Simulation summary

AlInGa4P4As2 [Cm], biaxial ε_∥ = +2%, (100) plane; PBEsol; lattice parameter along the a axis 6.795 Å; b-axis length 12.09 Å; lattice constant c 6.978 Å; mass density 4.285 g cm⁻³; mean nearest-neighbour distance 2.410 Å; minimum first-shell coordination distance d$_{min}$ of Al 2.425 Å
monoclinic YLuSi$_{2}$O$_{7}$ [No. 5], cell parameters taken from LuInSi$_{2}$O$_{7}$; r2SCAN; m$_{e}$* 0.49 mₑ
rhombohedral Zr$_{4}$MoN$_{5}$ [No. 166], cell parameters taken from Ti$_{4}$MoN$_{5}$; PBE (remark: doubtful); density of states N(E) averaged over approximately E$_{F}$ ± 0.2 eV 0.323 states/eV per atom
Rh; SCAN; density of states N(E) averaged over approximately E$_{F}$ ± 0.2 eV 1.210 states/eV per atom; average band velocity magnitude at E$_{F}$ 6.454 10⁵ m/s
InGaS2 [P-6m2]; PET-OMat-S+D3(BJ) (machine-learned potential); E$_{f}$ -0.64 eV per atom
SnPtSe$_{4}$, nanosheet, under an in-plane biaxial strain of +1%; PET-MAD-S 1.6 (machine-learned potential); elastic strain energy 2.229 meV/atom; mean in-plane 2D stress (positive = tensile) 0.844 N/m
Rb2PdF6 [Fm-3m]; LDA (VWN); calculated band gap 2.18 eV
tetragonal PdAgCu$_{2}$ [No. 123], biaxially strained by -0.75% in the (001) plane; PBEsol; calculated band gap 0.00 eV
pyrargyrite (Ag$_{3}$SbS$_{3}$) [No. 161], 1 GPa; PBEsol; harmonic mean of the directional hole effective masses 0.472 mₑ
InAlN2 [P3m1], +0.5% uniaxial strain along [0001]; PBE0; calculated band gap 2.73 eV [measured: Al0.5In0.5N (alloy, wurtzite, P63mc): optical gap = 2.56 eV (film, sputtered on sapphire, degenerate n-type 10^20-10^21 cm-3, Burstein-Moss shifted)]
orthorhombic ordered Hf$_{0.2}$Ti$_{0.8}$N [No. 71], 12 GPa; PBE; lattice parameter along the a axis 3.011 Å; b-axis length 4.264 Å; lattice constant c 15.06 Å; mass density 7.556 g cm⁻³; mean nearest-neighbour distance 2.104 Å; minimum first-shell coordination distance d$_{min}$ of N 2.091 Å
trigonal InGaPAs [No. 156]; PBE; E$_{f}$ -0.24 eV per atom
trigonal ordered Cd$_{0.5}$Hg$_{0.5}$Te [No. 156]; PBEsol; volume per atom 34.2 A^3/atom
hexagonal MgY$_{2}$Te$_{4}$ [No. 187], biaxially strained by -1% in the (0001) plane; revPBE; volume per atom 41.1 A^3/atom
rhombohedral CaNiO$_{2}$ [No. 166]; MACE-MPA-0 (machine-learned potential); lowest optical phonon frequency at Γ (imaginary shown as negative) 168.2 1/cm
monoclinic ordered TiGe$_{0.25}$Si$_{1.75}$ [No. 5], under uniaxial strain of +1.5% in the [001] direction; rev-vdW-DF2; density of states N(E) averaged over approximately E$_{F}$ ± 0.4 eV 0.362 states/eV per atom
tetragonal Ba$_{3}$Ti$_{2}$SnO$_{9}$ [No. 123]; PBEsol; volume per atom 13.1 A^3/atom
gamma-InSe [R3m], +1.6% uniaxial strain along [11-20]; HSE06+D3(BJ)-ATM; calculated band gap 0.89 eV [measured: unstrained InSe (R3m): band gap = 1.26 eV (300 K, Photoluminescence)]
rhombohedral ScInO$_{3}$ [No. 161], biaxially strained by -2.4% in the (0001) plane; PET-MAD-S 1.6 (machine-learned potential); elastic strain energy 15.46 meV/atom; half-trace of the in-plane stress tensor (compression negative) -8.515 GPa
monoclinic ZrPtSe$_{4}$ [No. 11]; rev-vdW-DF2; calculated minimum direct band gap 0.356 eV
orthorhombic In$_{3}$Sb [No. 25], biaxially strained by -3.6% in the (100) plane; PET-OMAD-S (machine-learned potential) (remark: doubtful: it relaxed to a cell whose proportions differ from the given one's by over 8%); elastic strain energy 8.426 meV/atom; half-trace of the in-plane stress tensor (compression negative) -1.228 GPa
rhombohedral Al$_{2}$NP [No. 160], under uniaxial strain of +1.6% in the [1$\bar{1}$00] direction; PET-OMat-S (machine-learned potential); volume per atom 15.3 A^3/atom
tetragonal PbGeSi$_{14}$ [No. 111], (100)-plane biaxial strain: +2%, cell clamped out of plane; PBEsol; elastic strain energy 9.634 meV/atom; half-trace of the in-plane stress tensor (compression negative) 3.587 GPa
PtNiGe2 [P21/m], -1% biaxial strain in the (001) plane; SCAN; volume per atom 14.4 A^3/atom